1. CuC2N3 (Cmcm, No. 63), +2% biaxial strain parallel to (010), zero out-of-plane strain: HISS theoretical smallest direct gap 4.660 eV
2. Sr2NCl (P6_3/mmc, No. 194), constrained to the Ca2NCl lattice: HSE06 theoretical smallest direct gap 2.657 eV
3. fergusonite LaNbO4 (C2/c): optB86b-vdW theoretical smallest direct gap 3.932 eV; vs observed: band gap = 4.35 eV (monoclinic fergusonite, powder, UV-vis diffuse reflectance)
4. Hg2CdSeTe2 (I-4m2, No. 119): LAK (remark: doubtful: the gap is so narrow that the bands may be crossed or inverted) theoretical smallest direct gap 0.053 eV
5. Al3BN4 (P-43m, No. 215), at 4.5 GPa: HSE06 theoretical smallest direct gap 4.662 eV
6. yttrium sulfide Y2S3 (P-3m1, No. 164): HSE06 theoretical smallest direct gap 3.037 eV; vs observed: Y2S3 (monoclinic, P21/m): band gap = 2.58 eV
7. wurtzite-derived Zn2PN3, (010) biaxial strain, ε = -2%: r2SCAN+D4 theoretical smallest direct gap 3.950 eV
8. Sn4SSeTe2 (R3m): optB88-vdW theoretical smallest direct gap 0.362 eV